Relaxed structures from a DFT study of Li on Sn's site in SnO2 (P42/mnm)

They can include metastable forms and reference structures, such as a clean host or a free molecule. Learned potentials proposed many of the starting structures, and made any amorphous part.

A periodic cell (LiO48Sn23, charge -3), relaxed in HSE06:
72
Lattice="9.5187 0 0 0 9.5187 0 0 0 9.6027" pbc="T T T"
Li 0.004 0.01 0.007
O 3.845 0.914 1.607
Sn 2.346 2.345 1.569
Sn 7.179 2.34 1.602
O 0.915 3.845 1.608
O 5.694 3.826 1.607
O 3.826 5.692 1.607
O 8.605 5.673 1.607
Sn 2.342 7.178 1.602
Sn 7.174 7.173 1.569
O 5.675 8.605 1.608
O 8.564 0.956 1.684
O 0.959 8.564 1.685
Sn 0.001 0 3.138
Sn 4.76 0 3.201
O 1.476 1.476 3.216
O 6.172 1.486 3.222
O 3.301 3.299 3.186
O 8.034 3.347 3.222
Sn 0.001 4.759 3.201
Sn 4.76 4.759 3.188
O 1.486 6.172 3.222
O 6.219 6.219 3.187
O 3.349 8.032 3.222
O 8.045 8.043 3.217
O 3.83 0.912 4.8
O 8.602 0.917 4.8
Sn 2.388 2.388 4.8
Sn 7.155 2.365 4.8
O 0.914 3.829 4.8
O 5.678 3.842 4.8
O 3.842 5.676 4.799
O 8.607 5.689 4.8
Sn 7.132 7.131 4.8
Sn 2.366 7.154 4.8
O 0.919 8.601 4.8
O 5.691 8.607 4.8
Sn 4.76 0 6.398
O 1.476 1.476 6.383
O 6.171 1.486 6.377
O 3.301 3.299 6.413
O 8.034 3.348 6.377
Sn 0.001 4.759 6.398
Sn 4.76 4.759 6.411
O 1.487 6.171 6.377
O 6.219 6.219 6.413
O 3.35 8.031 6.377
O 8.044 8.043 6.383
Sn 0.001 0 6.463
O 8.563 0.957 7.915
O 0.96 8.563 7.914
O 3.845 0.914 7.992
Sn 2.345 2.345 8.031
Sn 7.178 2.341 7.997
O 0.915 3.845 7.992
O 5.694 3.826 7.992
O 3.826 5.692 7.992
O 8.605 5.674 7.992
Sn 2.342 7.178 7.997
Sn 7.175 7.174 8.031
O 5.675 8.605 7.992
Sn 4.76 0 9.601
O 1.492 1.493 9.601
O 6.18 1.482 9.601
O 3.328 3.326 9.601
O 8.038 3.339 9.601
Sn 0.001 4.759 9.601
Sn 4.76 4.759 9.601
O 1.482 6.18 9.601
O 6.192 6.192 9.601
O 3.341 8.036 9.601
O 8.026 8.025 9.602

A periodic cell (LiO48Sn23, charge -2, net moment 1 μB), relaxed in HSE06 with forces of up to 0.25 eV/Å left:
72
Lattice="9.5187 0 0 0 9.5187 0 0 0 9.6027" pbc="T T T"
O 1.492 1.465 0.016
O 6.184 1.485 0.002
O 8.035 3.337 0.002
O 1.476 6.197 0.016
O 3.324 8.044 0.016
O 8.055 8.027 0.017
O 3.84 0.911 1.607
Sn 7.183 2.337 1.602
Sn 2.356 2.36 1.564
O 5.707 3.812 1.61
O 0.923 3.851 1.609
O 3.88 5.639 1.603
O 8.609 5.679 1.607
Sn 2.46 7.059 1.587
Sn 7.159 7.164 1.564
O 5.669 8.597 1.609
O 8.578 0.942 1.677
O 0.958 8.563 1.655
Sn 4.763 0.009 3.199
Sn 9.429 0.09 3.232
O 1.479 1.437 3.2
O 6.185 1.483 3.225
O 3.301 3.288 3.187
O 8.037 3.335 3.225
Sn 4.786 4.734 3.201
Sn 9.511 4.756 3.199
O 1.464 6.214 3.183
O 6.231 6.219 3.187
O 8.083 8.041 3.2
O 3.305 8.056 3.183
O 3.828 0.904 4.797
Sn 2.391 2.381 4.803
Sn 7.128 2.392 4.814
O 0.923 3.832 4.787
O 5.67 3.85 4.815
O 3.833 5.687 4.777
O 8.616 5.692 4.797
Sn 7.139 7.129 4.803
Sn 2.356 7.164 4.792
O 0.9 8.62 4.785
O 5.688 8.597 4.787
O 8.572 0.948 4.857
O 1.47 1.472 6.383
O 6.165 1.486 6.383
O 3.295 3.302 6.416
O 8.033 3.355 6.383
Sn 0.007 4.754 6.398
Sn 4.738 4.782 6.412
O 1.482 6.181 6.369
O 6.218 6.225 6.416
O 3.34 8.037 6.368
O 8.048 8.049 6.383
Sn 4.766 9.512 6.398
Sn 0.002 0 6.486
O 8.559 0.961 7.929
O 0.953 8.569 7.945
O 3.84 0.902 7.992
Sn 2.342 2.332 8.034
Sn 7.175 2.345 7.996
O 0.923 3.844 8
O 5.695 3.825 7.974
O 3.82 5.7 8.008
O 8.618 5.68 7.992
Sn 2.339 7.181 7.989
Sn 7.188 7.178 8.035
O 5.676 8.597 8
Li 9.463 0.065 9.505
Sn 4.766 0.007 9.601
O 3.332 3.319 9.595
Sn 4.795 4.724 9.582
Sn 9.512 4.754 9.601
O 6.2 6.188 9.595

A periodic cell (LiO48Sn23, charge -1), relaxed in HSE06 with forces of up to 0.15 eV/Å left:
72
Lattice="9.5187 0 0 0 9.5187 0 0 0 9.6027" pbc="T T T"
O 3.84 0.92 1.592
O 8.585 0.945 1.633
Sn 2.369 2.37 1.575
Sn 7.161 2.368 1.593
O 0.92 3.842 1.593
O 5.691 3.837 1.595
O 3.837 5.691 1.596
O 8.609 5.689 1.592
Sn 2.37 7.159 1.593
Sn 7.158 7.159 1.576
O 0.948 8.582 1.632
O 5.687 8.609 1.593
Sn 0.007 0.004 3.158
Sn 4.764 0.005 3.193
O 1.469 1.471 3.195
O 6.197 1.477 3.201
O 3.303 3.304 3.185
O 8.052 3.332 3.201
Sn 0.004 4.764 3.194
Sn 4.765 4.763 3.187
O 1.475 6.199 3.202
O 6.225 6.225 3.185
O 3.33 8.054 3.202
O 8.058 8.06 3.194
O 3.837 0.921 4.792
O 8.604 0.924 4.792
Sn 2.39 2.39 4.793
Sn 7.153 2.376 4.792
O 0.922 3.836 4.793
O 5.685 3.843 4.794
O 3.843 5.684 4.792
O 8.607 5.693 4.793
Sn 7.139 7.139 4.793
Sn 2.376 7.152 4.793
O 0.925 8.604 4.793
O 5.693 8.607 4.793
Sn 0.004 0.006 6.428
Sn 4.765 0.004 6.392
O 1.471 1.468 6.391
O 6.2 1.474 6.383
O 3.304 3.303 6.401
O 8.054 3.331 6.383
Sn 0.006 4.764 6.392
Sn 4.763 4.765 6.399
O 1.476 6.197 6.384
O 6.225 6.224 6.4
O 3.333 8.051 6.384
O 8.061 8.057 6.391
O 3.843 0.919 7.992
O 8.583 0.949 7.953
Sn 2.371 2.369 8.009
Sn 7.159 2.37 7.992
O 0.92 3.84 7.993
O 5.692 3.836 7.989
O 3.836 5.691 7.99
O 8.609 5.686 7.992
Sn 2.369 7.161 7.992
Sn 7.159 7.157 8.01
O 0.947 8.586 7.952
O 5.689 8.608 7.993
Li 0.011 0.005 9.598
Sn 4.765 0.005 9.594
O 1.465 1.464 9.594
O 6.198 1.481 9.594
O 3.317 3.317 9.594
O 8.047 3.331 9.594
Sn 0.005 4.764 9.594
Sn 4.764 4.764 9.593
O 1.481 6.198 9.594
O 6.21 6.21 9.594
O 3.332 8.047 9.594
O 8.063 8.063 9.594

A periodic cell (LiO48Sn23, charge -1), relaxed in HSE06 with forces of up to 0.32 eV/Å left:
72
Lattice="9.5187 0 0 0 9.5187 0 0 0 9.6027" pbc="T T T"
O 1.478 6.21 0.006
O 3.319 8.051 0.005
O 3.851 0.93 1.595
O 8.585 0.948 1.643
Sn 7.181 2.349 1.604
Sn 2.353 2.367 1.558
O 5.715 3.816 1.589
O 0.921 3.858 1.603
O 3.873 5.657 1.616
O 8.6 5.68 1.593
Sn 2.45 7.081 1.584
Sn 7.164 7.178 1.553
O 0.96 8.573 1.636
O 5.673 8.61 1.601
Sn 4.763 0.018 3.192
Sn 9.443 0.089 3.187
O 1.476 1.445 3.196
O 6.206 1.477 3.226
O 3.309 3.294 3.182
O 8.053 3.323 3.226
Sn 4.809 4.721 3.193
Sn 9.511 4.766 3.192
O 1.468 6.215 3.175
O 6.237 6.221 3.178
O 3.316 8.062 3.176
O 8.086 8.055 3.192
O 0.929 8.599 4.725
O 3.838 0.923 4.801
Sn 2.388 2.39 4.795
Sn 7.152 2.377 4.814
O 0.92 3.836 4.785
O 5.687 3.841 4.826
O 3.846 5.684 4.76
O 8.606 5.692 4.8
Sn 2.385 7.144 4.772
Sn 7.139 7.141 4.791
O 5.692 8.609 4.784
O 8.608 0.921 4.858
O 1.44 1.475 6.392
O 6.218 1.464 6.412
O 3.291 3.308 6.409
O 8.063 3.31 6.412
Sn 0.017 4.761 6.393
Sn 4.722 4.807 6.393
O 1.477 6.202 6.356
O 6.22 6.236 6.403
O 3.325 8.051 6.357
O 8.051 8.088 6.388
Sn 0.097 9.429 6.395
Sn 4.766 9.51 6.394
O 0.943 8.58 7.936
O 3.856 0.922 7.984
O 8.568 0.957 7.964
Sn 2.363 2.35 8.032
Sn 7.069 2.458 8.002
O 0.927 3.848 7.992
O 5.651 3.877 7.972
O 3.81 5.718 7.993
O 8.606 5.67 7.983
Sn 2.341 7.186 7.981
Sn 7.177 7.164 8.027
O 5.678 8.6 7.99
Sn 4.764 0.004 9.594
O 1.487 1.487 9.599
O 6.211 1.478 9.581
O 3.335 3.336 9.594
O 8.051 3.317 9.58
Sn 0.006 4.764 9.594
Sn 4.758 4.771 9.593
O 6.192 6.195 9.592
O 8.038 8.044 9.59
Li 0.022 9.509 9.594

A periodic cell (LiO48Sn23, charge -2, net moment 1 μB), relaxed in DD-RSH-CAM with forces of up to 0.27 eV/Å left:
72
Lattice="9.5187 0 0 0 9.5187 0 0 0 9.6027" pbc="T T T"
Li 0.092 0.096 0.004
O 3.857 0.908 1.611
Sn 7.178 2.345 1.604
Sn 2.354 2.353 1.577
O 5.702 3.849 1.602
O 0.909 3.857 1.612
O 3.85 5.701 1.602
O 8.601 5.709 1.584
Sn 2.346 7.177 1.605
O 5.709 8.6 1.585
O 8.547 0.944 1.692
Sn 7.105 7.104 1.65
O 0.945 8.545 1.693
Sn 0 9.517 3.138
Sn 4.764 0.005 3.204
O 1.474 1.473 3.209
O 6.176 1.489 3.22
O 3.289 3.288 3.185
O 8.033 3.355 3.218
Sn 4.736 4.735 3.196
Sn 0.006 4.763 3.204
O 1.49 6.175 3.22
O 6.196 6.195 3.223
O 3.356 8.032 3.218
O 8.028 8.027 3.208
O 3.832 0.911 4.8
O 8.598 0.906 4.8
Sn 2.369 2.368 4.8
Sn 7.157 2.369 4.8
O 0.912 3.831 4.8
O 5.662 3.828 4.8
O 3.829 5.661 4.8
O 8.607 5.691 4.8
Sn 7.139 7.138 4.8
Sn 2.37 7.155 4.8
O 0.907 8.597 4.8
O 5.692 8.607 4.8
Sn 4.764 0.005 6.396
O 1.474 1.474 6.391
O 6.175 1.49 6.38
O 3.289 3.288 6.415
O 8.033 3.355 6.381
Sn 4.736 4.735 6.404
Sn 0.006 4.763 6.395
O 1.491 6.174 6.38
O 6.196 6.196 6.377
O 3.357 8.031 6.381
O 8.028 8.027 6.391
Sn 0 9.517 6.462
O 8.545 0.944 7.907
Sn 7.105 7.104 7.949
O 0.946 8.545 7.906
O 3.857 0.908 7.988
Sn 7.178 2.345 7.995
Sn 2.354 2.353 8.023
O 5.702 3.849 7.997
O 0.91 3.856 7.988
O 3.85 5.701 7.997
O 8.601 5.708 8.014
Sn 2.346 7.177 7.995
O 5.71 8.6 8.015
Sn 4.742 0.013 9.601
O 1.52 1.52 9.601
O 6.19 1.475 9.601
O 3.332 3.331 9.601
O 8.04 3.336 9.601
Sn 0.014 4.741 9.601
Sn 4.758 4.757 9.601
O 1.476 6.189 9.601
O 6.231 6.23 9.601
O 3.337 8.039 9.601
O 8.076 8.076 9.601

A periodic cell (LiO48Sn23, charge -3), relaxed in DD-RSH-CAM with forces of up to 0.18 eV/Å left:
72
Lattice="9.5187 0 0 0 9.5187 0 0 0 9.6027" pbc="T T T"
Li 0.004 0.011 0.007
O 3.851 0.914 1.608
Sn 7.174 2.345 1.605
Sn 2.358 2.357 1.574
O 5.69 3.83 1.609
O 0.915 3.85 1.608
O 3.831 5.688 1.609
O 8.605 5.668 1.607
Sn 2.346 7.173 1.605
Sn 7.162 7.161 1.576
O 5.67 8.604 1.608
O 8.556 0.964 1.716
O 0.967 8.556 1.717
Sn 0.001 0 3.148
Sn 4.761 0 3.202
O 1.482 1.481 3.214
O 6.176 1.485 3.224
O 3.301 3.3 3.193
O 8.035 3.343 3.224
Sn 0.001 4.76 3.202
Sn 4.76 4.759 3.191
O 1.485 6.175 3.224
O 6.218 6.218 3.194
O 3.345 8.034 3.224
O 8.039 8.038 3.214
O 3.833 0.911 4.8
O 8.601 0.918 4.8
Sn 2.387 2.386 4.8
Sn 7.152 2.367 4.799
O 0.913 3.833 4.8
O 5.675 3.844 4.8
O 3.845 5.674 4.799
O 8.607 5.686 4.8
Sn 7.134 7.133 4.8
Sn 2.368 7.152 4.799
O 0.919 8.601 4.8
O 5.688 8.607 4.8
Sn 4.76 0 6.397
O 1.482 1.482 6.386
O 6.176 1.485 6.375
O 3.301 3.3 6.407
O 8.035 3.344 6.375
Sn 0.001 4.76 6.397
Sn 4.76 4.759 6.408
O 1.486 6.175 6.375
O 6.218 6.218 6.406
O 3.346 8.033 6.375
O 8.039 8.038 6.386
Sn 0.001 0 6.452
O 8.555 0.966 7.882
O 0.967 8.555 7.881
O 3.85 0.914 7.991
Sn 7.174 2.346 7.994
Sn 2.357 2.357 8.026
O 5.689 3.83 7.99
O 0.915 3.85 7.992
O 3.831 5.688 7.99
O 8.605 5.668 7.992
Sn 2.347 7.173 7.995
Sn 7.162 7.162 8.024
O 5.67 8.605 7.992
Sn 4.76 0 9.601
O 1.519 1.519 9.601
O 6.191 1.476 9.601
O 3.333 3.332 9.601
O 8.043 3.328 9.601
Sn 0.001 4.759 9.601
Sn 4.76 4.759 9.601
O 1.477 6.191 9.601
O 6.187 6.187 9.601
O 3.33 8.042 9.601
O 7.999 7.998 9.602

A periodic cell (LiO48Sn23, charge -2, net moment 1 μB), relaxed in DD-RSH-CAM with forces of up to 0.15 eV/Å left:
72
Lattice="9.5187 0 0 0 9.5187 0 0 0 9.6027" pbc="T T T"
O 1.516 1.498 0.01
O 6.193 1.48 0.002
O 8.039 3.328 0.002
O 1.483 6.196 0.019
O 3.325 8.037 0.019
O 8.021 8.002 0.011
O 3.847 0.912 1.608
Sn 7.177 2.343 1.606
Sn 2.361 2.362 1.569
O 5.705 3.815 1.614
O 0.923 3.855 1.611
O 3.883 5.636 1.606
O 8.608 5.673 1.608
Sn 2.467 7.053 1.59
Sn 7.157 7.159 1.569
O 5.665 8.597 1.611
O 8.565 0.956 1.712
O 0.965 8.556 1.668
Sn 4.761 0.008 3.199
Sn 9.431 0.089 3.236
O 1.476 1.446 3.205
O 6.188 1.482 3.231
O 3.302 3.289 3.191
O 8.038 3.332 3.231
Sn 4.79 4.73 3.204
Sn 9.512 4.759 3.199
O 1.473 6.209 3.183
O 6.231 6.218 3.191
O 3.311 8.047 3.183
O 8.074 8.044 3.205
O 3.831 0.905 4.796
Sn 2.389 2.38 4.802
Sn 7.127 2.393 4.818
O 0.92 3.836 4.789
O 5.669 3.851 4.815
O 3.836 5.684 4.776
O 8.615 5.689 4.796
Sn 7.14 7.131 4.802
Sn 2.353 7.167 4.786
O 0.894 8.626 4.786
O 5.685 8.6 4.789
O 8.575 0.945 4.853
O 1.477 1.478 6.385
O 6.167 1.487 6.382
O 3.296 3.303 6.409
O 8.033 3.353 6.381
Sn 0.006 4.758 6.398
Sn 4.739 4.781 6.409
O 1.484 6.187 6.365
O 6.217 6.224 6.409
O 3.333 8.036 6.365
O 8.042 8.043 6.386
Sn 4.762 9.514 6.398
Sn 0.005 9.515 6.484
O 8.552 0.969 7.897
O 0.962 8.559 7.915
O 3.846 0.904 7.993
Sn 2.353 2.345 8.032
Sn 7.173 2.347 7.993
O 5.692 3.827 7.973
O 0.921 3.852 7.997
O 3.826 5.693 8.005
O 8.616 5.674 7.993
Sn 2.341 7.179 7.992
Sn 7.175 7.167 8.032
O 5.668 8.598 7.997
Li 9.449 0.079 9.495
Sn 4.765 0.006 9.602
O 3.34 3.325 9.6
Sn 4.799 4.721 9.583
Sn 9.513 4.755 9.602
O 6.194 6.18 9.6

A periodic cell (LiO48Sn23, charge -1), relaxed in DD-RSH-CAM with forces of up to 0.11 eV/Å left:
72
Lattice="9.5187 0 0 0 9.5187 0 0 0 9.6027" pbc="T T T"
O 3.843 0.92 1.592
Sn 2.375 2.377 1.583
Sn 7.156 2.373 1.592
O 0.92 3.846 1.593
O 5.686 3.842 1.597
O 3.842 5.686 1.598
O 8.609 5.685 1.592
Sn 2.373 7.156 1.591
Sn 7.152 7.153 1.583
O 5.683 8.609 1.593
O 8.58 0.95 1.653
O 0.952 8.578 1.652
Sn 0.007 0.003 3.162
Sn 4.764 0.005 3.193
O 1.472 1.476 3.195
O 6.202 1.478 3.201
O 3.303 3.303 3.189
O 8.051 3.327 3.201
Sn 0.005 4.765 3.193
Sn 4.765 4.764 3.192
O 1.476 6.203 3.201
O 6.226 6.226 3.189
O 3.326 8.052 3.202
O 8.053 8.057 3.194
O 3.841 0.92 4.792
O 8.609 0.92 4.792
Sn 2.386 2.386 4.793
Sn 7.154 2.375 4.792
O 0.92 3.84 4.793
O 5.684 3.844 4.793
O 3.845 5.683 4.792
O 8.609 5.689 4.792
Sn 7.143 7.143 4.793
Sn 2.375 7.154 4.793
O 0.921 8.608 4.793
O 5.689 8.608 4.793
Sn 0.004 0.006 6.424
Sn 4.765 0.004 6.392
O 1.476 1.472 6.391
O 6.204 1.476 6.384
O 3.303 3.303 6.396
O 8.052 3.326 6.384
Sn 0.005 4.764 6.392
Sn 4.764 4.764 6.393
O 1.478 6.201 6.384
O 6.226 6.225 6.396
O 3.328 8.05 6.384
O 8.057 8.053 6.391
O 8.578 0.953 7.933
O 0.951 8.581 7.932
O 3.846 0.92 7.992
Sn 2.377 2.375 8.003
Sn 7.156 2.373 7.994
O 0.92 3.843 7.993
O 5.686 3.842 7.988
O 3.843 5.686 7.988
O 8.609 5.683 7.992
Sn 2.373 7.156 7.994
Sn 7.153 7.151 8.003
O 5.686 8.608 7.993
Li 0.01 0.005 9.598
Sn 4.765 0.005 9.594
O 1.48 1.48 9.594
O 6.202 1.481 9.595
O 3.317 3.317 9.594
O 8.047 3.328 9.595
Sn 0.005 4.764 9.594
Sn 4.764 4.764 9.594
O 1.482 6.201 9.593
O 6.211 6.211 9.594
O 3.328 8.047 9.593
O 8.047 8.047 9.594

A periodic cell (LiO48Sn23, charge -1, net moment 2 μB), relaxed in DD-RSH-CAM:
72
Lattice="9.5187 0 0 0 9.5187 0 0 0 9.6027" pbc="T T T"
O 6.209 1.483 0.007
O 8.046 3.32 0.007
O 3.857 0.916 1.601
Sn 2.376 2.361 1.558
Sn 7.063 2.466 1.584
O 0.924 3.849 1.596
O 5.647 3.882 1.615
O 3.816 5.712 1.595
O 8.613 5.671 1.601
Sn 2.349 7.179 1.604
Sn 7.168 7.152 1.558
O 5.679 8.605 1.596
O 8.563 0.967 1.655
O 0.96 8.569 1.677
O 1.449 1.476 3.191
O 6.209 1.476 3.172
O 3.29 3.307 3.185
O 8.053 3.32 3.172
Sn 0.017 4.764 3.193
Sn 4.721 4.808 3.196
O 1.485 6.2 3.232
O 6.222 6.239 3.185
O 3.329 8.043 3.232
O 8.052 8.079 3.191
Sn 0.1 9.429 3.205
Sn 4.764 9.511 3.193
O 8.6 0.928 4.722
O 3.836 0.916 4.786
Sn 2.385 2.385 4.793
Sn 7.144 2.385 4.767
O 0.916 3.835 4.799
O 5.681 3.848 4.762
O 3.848 5.681 4.823
O 8.613 5.693 4.786
Sn 2.385 7.144 4.819
Sn 7.144 7.144 4.793
O 5.693 8.612 4.799
O 0.928 8.6 4.864
Sn 4.765 0.017 6.393
Sn 9.429 0.1 6.381
O 1.477 1.449 6.394
O 6.2 1.485 6.354
O 3.307 3.29 6.4
O 8.043 3.329 6.353
Sn 4.808 4.721 6.389
Sn 9.511 4.764 6.392
O 1.476 6.208 6.413
O 6.239 6.222 6.4
O 3.32 8.053 6.413
O 8.08 8.052 6.395
O 8.569 0.96 7.907
O 0.967 8.563 7.93
O 3.849 0.924 7.99
Sn 7.18 2.349 7.981
Sn 2.361 2.376 8.027
O 5.713 3.816 7.99
O 0.916 3.857 7.985
O 3.882 5.647 7.97
O 8.605 5.679 7.989
Sn 2.466 7.063 8.001
Sn 7.153 7.168 8.027
O 5.672 8.612 7.984
Li 0.011 0.006 9.597
Sn 4.764 0.005 9.594
O 1.505 1.505 9.594
O 3.339 3.339 9.594
Sn 0.005 4.764 9.594
Sn 4.764 4.764 9.594
O 1.483 6.209 9.578
O 6.189 6.189 9.594
O 3.32 8.045 9.578
O 8.024 8.023 9.594

A periodic cell (LiO48Sn23, charge -1, net moment 2 μB), relaxed in HSE06 with forces of up to 0.13 eV/Å left:
72
Lattice="9.5187 0 0 0 9.5187 0 0 0 9.6027" pbc="T T T"
Li 0.003 0.006 0
Sn 4.76 0 0.001
O 1.482 1.482 0.002
O 3.329 3.328 0.002
Sn 0.001 4.76 0.002
Sn 4.76 4.759 0.002
O 1.474 6.202 0.018
O 6.191 6.19 0.002
O 3.318 8.046 0.018
O 8.038 8.037 0.002
O 3.844 0.923 1.603
Sn 7.18 2.339 1.609
Sn 2.351 2.363 1.571
O 0.915 3.849 1.612
O 5.712 3.808 1.6
O 3.874 5.646 1.627
O 8.596 5.676 1.603
Sn 2.451 7.067 1.592
Sn 7.157 7.169 1.571
O 0.956 8.565 1.641
O 5.671 8.604 1.612
O 8.574 0.946 1.66
Sn 4.757 0.015 3.202
Sn 9.43 0.09 3.202
O 1.474 1.436 3.204
O 6.198 1.476 3.239
O 3.305 3.287 3.192
O 8.043 3.321 3.239
Sn 4.807 4.713 3.205
Sn 9.505 4.762 3.201
O 1.463 6.208 3.181
O 6.232 6.214 3.192
O 8.084 8.046 3.205
O 3.311 8.057 3.181
O 0.923 8.597 4.735
O 3.832 0.915 4.812
Sn 2.384 2.383 4.803
Sn 7.143 2.376 4.829
O 0.915 3.831 4.793
O 5.681 3.838 4.84
O 3.839 5.68 4.766
O 8.605 5.688 4.812
Sn 2.377 7.143 4.777
Sn 7.136 7.135 4.803
O 5.689 8.604 4.793
O 8.598 0.922 4.871
O 1.436 1.473 6.401
O 6.21 1.462 6.425
O 3.289 3.304 6.413
O 8.058 3.31 6.425
Sn 0.016 4.757 6.404
Sn 4.713 4.806 6.401
O 1.477 6.197 6.367
O 6.215 6.231 6.413
O 3.322 8.042 6.367
O 8.046 8.083 6.401
Sn 0.092 9.428 6.404
Sn 4.763 9.504 6.404
O 0.947 8.573 7.946
O 3.85 0.915 7.994
O 8.566 0.954 7.965
Sn 2.364 2.35 8.034
Sn 7.068 2.451 8.014
O 0.924 3.843 8.003
O 5.647 3.873 7.979
O 3.808 5.711 8.006
O 8.605 5.67 7.994
Sn 2.339 7.18 7.997
Sn 7.17 7.156 8.034
O 5.676 8.595 8.003
O 6.203 1.472 9.588
O 8.047 3.317 9.587

A periodic cell (LiO48Sn23, charge -1, net moment 2 μB), relaxed in DD-RSH-CAM:
72
Lattice="9.5187 0 0 0 9.5187 0 0 0 9.6027" pbc="T T T"
Sn 4.76 0 0.002
O 1.5 1.5 0.001
O 3.335 3.334 0.002
Sn 0.001 4.759 0.002
Sn 4.76 4.759 0.002
O 1.479 6.204 0.017
O 6.185 6.184 0.002
O 3.316 8.04 0.017
O 8.02 8.019 0.001
O 3.845 0.918 1.606
Sn 7.176 2.343 1.615
Sn 2.356 2.37 1.569
O 5.708 3.811 1.606
O 0.912 3.852 1.611
O 3.877 5.642 1.625
O 8.601 5.675 1.606
Sn 2.461 7.059 1.594
Sn 7.149 7.163 1.569
O 5.668 8.608 1.611
O 8.566 0.954 1.685
O 0.962 8.559 1.66
Sn 4.76 0.012 3.203
Sn 9.424 0.095 3.213
O 1.472 1.444 3.201
O 6.196 1.479 3.242
O 3.303 3.285 3.196
O 8.04 3.323 3.242
Sn 4.804 4.716 3.206
Sn 9.507 4.759 3.203
O 1.471 6.204 3.183
O 6.234 6.217 3.196
O 3.315 8.048 3.183
O 8.076 8.047 3.201
O 0.924 8.596 4.732
O 3.832 0.911 4.809
Sn 2.381 2.38 4.803
Sn 7.14 2.379 4.829
O 0.912 3.831 4.797
O 5.677 3.842 4.834
O 3.843 5.676 4.772
O 8.608 5.688 4.809
Sn 2.38 7.139 4.777
Sn 7.14 7.139 4.803
O 5.689 8.607 4.797
O 8.597 0.923 4.874
O 1.444 1.471 6.405
O 6.206 1.47 6.423
O 3.286 3.302 6.41
O 8.05 3.314 6.423
Sn 0.013 4.759 6.403
Sn 4.717 4.803 6.4
O 1.48 6.196 6.364
O 6.218 6.234 6.41
O 3.324 8.039 6.364
O 8.048 8.075 6.405
Sn 0.096 9.423 6.392
Sn 4.76 9.506 6.403
O 8.561 0.96 7.949
O 0.955 8.566 7.921
O 3.853 0.911 7.995
Sn 2.372 2.356 8.037
Sn 7.06 2.459 8.012
O 0.92 3.844 8
O 5.643 3.876 7.981
O 3.812 5.707 8
O 8.608 5.666 7.994
Sn 7.164 7.148 8.037
Sn 2.344 7.176 7.991
O 5.675 8.6 8
Li 0.005 0.007 9.6
O 6.204 1.478 9.589
O 8.041 3.315 9.589
